Calculated properties

## cubic rubidium tetrahydridoborate (F-43m, No. 216)
MS2 results
bulk modulus B0: 14 GPa
experimental value: RbBH4 (Fm-3m): bulk modulus 14.5 GPa

## Ba5In4Te4S7 (Imm2)
MS2 results
lattice parameter a: 4.392 Å
b: 39.268 Å
length of lattice vector c: 7.402 Å
experimental value: a = 4.376, b = 39.11, c = 7.345 Å (293 K, diffraction, on the paper's own axes)

## lithium caesium sulphate (CsLiSO4) (Pnma, No. 62)
r2SCAN+D4 results
lattice parameter a: 8.577 Å
b: 5.437 Å
length of lattice vector c: 9.543 Å
experimental value: a = 8.82, b = 5.456, c = 9.456 Å (diffraction, on the paper's own axes)

## stannic fluoride (SnF4) (I4/mmm, No. 139)
HSEsol results
lattice parameter a: 4.054 Å
length of lattice vector c: 8.014 Å
experimental value: a = 4.048, c = 7.93 Å (SnF4 type)

## cubic zirconium tungstate (P2_13, No. 198)
r2SCAN0 results
elastic stiffness coefficient c33: 166 GPa
elastic stiffness coefficient c44: 29.6 GPa
elastic stiffness coefficient c66: 29.6 GPa
experimental value: C44 27.4 GPa (alpha, cubic, 300 K, resonant ultrasound)

## monoclinic dilithium carbonate
RPBE results
electronic dielectric constant: 2.30

## protonated trititanate (Ti3O5(OH)2) (C2/m, No. 12)
r2SCANh results
formation enthalpy: -2.71 eV atom⁻¹

## K3SmGa3B12S12I (P6_322, No. 182), geometry: r2SCAN
r2SCANh results
remark: 4f levels left out
calculated band gap: 3.40 eV
experimental value: optical gap 2.35 eV (diffuse reflectance)

## InSb2S4Cl (C2/m, No. 12)
r2SCANh results
calculated band gap: 2.31 eV
experimental value: band gap 1.8 eV (UV-vis diffuse reflectance)

## scandium(III) fluoride (ScF3) (Pm-3m, No. 221)
BEEF-vdW results
G (polycrystalline average): 39.8 GPa
E_iso: 103 GPa
Poisson coefficient ν in the isotropic approximation: 0.297
elastic stiffness coefficient c11: 220 GPa
elastic stiffness coefficient c12: 17.4 GPa
elastic stiffness coefficient c13: 17.4 GPa

## rock-salt ytterbium(II) sulfide
r2SCAN results
frequency of the q = 0 transverse optical mode: 226 cm⁻¹
experimental value: zone-centre TO phonon 199 cm⁻¹ (IR)

## chalcopyrite CuGaSe2 (I-42d)
PBEsol results
lattice parameter a: 5.570 Å
length of lattice vector c: 11.073 Å
experimental value: a = 5.59, c = 10.974 Å (chalcopyrite)

## tantalum(V) chloride (TaCl5) (C2/m, No. 12)
HSE06 results
lattice parameter a: 20.394 Å
b: 18.957 Å
length of lattice vector c: 6.588 Å
unit-cell angle β: 91.14 °

## ThSi2 (P6/mmm)
r2SCAN+rVV10 results
lattice parameter a: 4.103 Å
length of lattice vector c: 4.170 Å
experimental value: a = 3.985, c = 4.22 Å (diffraction)

## rutile tin(IV) oxide (P4_2/mnm, No. 136)
HSE06+D3 results
electronic dielectric constant: 3.84
experimental value: electronic permittivity 3.9 (rutile)

## Ruddlesden-Popper Ba3Zr2S7 (P4_2/mnm, No. 136)
RPBE results
atomic volume: 27.9 A^3/atom
experimental value: volume 26.32 Å³/atom (153 K, diffraction)